Calculated properties

formula & space group & case & theory & result & experiment \\
\hline
ferroelectric orthorhombic hafnium(IV) oxide & - & +1.12% shear strain between [010] and [001] & HISS+SOC & theoretical lowest direct bandgap 7.261 eV & unstrained HfO2 (monoclinic, P21/c): smallest direct gap 5.61 eV (powder, 300 K, diffuse reflectance) \\
Mg4SSe3 & Amm2 & +3.6% biaxial strain in the (001) plane, other dimensions held & DD-r2SCANH & theoretical lowest direct bandgap 4.160 eV & - \\
trigonal H$_{8}$TiN$_{2}$F$_{6}$ & No. 164 & at 1 GPa & HSE06+D3 & theoretical lowest direct bandgap 7.213 eV; median photon energy of the optical transitions 14.78 eV & - \\
trigonal InGaAlP$_{3}$ & No. 156 & - & DFT (r2SCAN) & theoretical lowest direct bandgap 1.510 eV & - \\
Ga3AlSe3S & P3m1 & - & DFT (LDA) & theoretical lowest direct bandgap 1.119 eV & - \\
orthorhombic CsLaCdTe$_{3}$ & No. 63 & - & hybrid DFT (HSE06) & theoretical lowest direct bandgap 2.485 eV & - \\
tetragonal Te (tellurium) & No. 76 & - & TASK & theoretical lowest direct bandgap 0.998 eV & Te (P3121): band gap 0.33 eV (298 K) \\
Mg5HgS4Se2 & P3m1 & -4.5% biaxial strain in the (11-20) plane, other dimensions held & DFT (LDA) & theoretical lowest direct bandgap 1.268 eV & - \\
triclinic C$_{12}$H$_{10}$Cl$_{2}$HgN$_{2}$O$_{4}$ & No. 2 & at 1 GPa & rVV10 & theoretical lowest direct bandgap 1.906 eV & - \\
triclinic C$_{4}$H$_{4}$O$_{2}$ & No. 2 & at 4 GPa & DSH & theoretical lowest direct bandgap 6.996 eV & - \\
orthorhombic Cs$_{3}$AuGe$_{4}$ & No. 59 & -1.5% uniaxial strain along [010], other dimensions held & HSE06@PBE & theoretical lowest direct bandgap 1.416 eV & - \\
hexagonal NaInSbH & No. 186 & on the lattice of NaInAsH & hybrid DFT (HSE06) & theoretical lowest direct bandgap 2.301 eV & - \\
orthorhombic BaScCuS$_{3}$ & No. 63 & - & r2SCANh & theoretical lowest direct bandgap 1.904 eV & band gap 2.06 eV (powder, diffuse reflection spectroscopy) \\
Sc2In2N3F3 & C2 & - & GW (G0W0 from r2SCAN) & theoretical lowest direct bandgap 3.209 eV; median photon energy of the optical transitions 7.010 eV & - \\
trigonal ordered Cd$_{0.5}$Mg$_{0.5}$Se & No. 156 & +2.4% shear strain between [11-20] and [1-100] & HSE06@PBE & theoretical lowest direct bandgap 2.037 eV & - \\
NaPbTiBiO6 & F-43m & - & hybrid DFT (HSE06) & theoretical lowest direct bandgap 2.524 eV & - \\
orthorhombic B$_{4}$N$_{3}$P & No. 38 & - & WC & theoretical lowest direct bandgap 0.468 eV & - \\
rhombohedral PbCdSTe & No. 160 & at 0.5 GPa & DFT (r2SCAN) & theoretical lowest direct bandgap 0.894 eV & - \\
tetragonal Pb$_{4}$CdS$_{3}$Se$_{2}$ & No. 139 & +2.4% uniaxial strain along [001] & MVS & theoretical lowest direct bandgap 1.011 eV & - \\
orthorhombic Cl (elemental chlorine) & No. 64 & at 3 GPa & HSE06+D3 & theoretical lowest direct bandgap 4.262 eV & - \\
triclinic C$_{18}$H$_{12}$ClN$_{3}$O$_{3}$ & No. 2 & - & GW (G0W0 from r2SCAN) & theoretical lowest direct bandgap 4.273 eV & - \\
stannite-type copper cadmium tin selenide & - & -3% uniaxial strain along [100] & hybrid DFT (HSE06) & theoretical lowest direct bandgap 0.590 eV & unstrained Cu2CdSnSe4 (tetragonal, I-42m): band gap 0.96 eV \\
beta-indium(II) selenide & - & +3.38% shear strain between [11-20] and [1-100] & B3LYP & theoretical lowest direct bandgap 1.523 eV & InSe (P63/mmc): band gap 1.34 eV (as the energy of the lowest free exciton, at 17 K, by optical absorption, on a single crystal) \\
orthorhombic Zn$_{2}$CdS$_{3}$ & No. 36 & - & GW (G0W0 from r2SCAN) & theoretical lowest direct bandgap 3.022 eV & - \\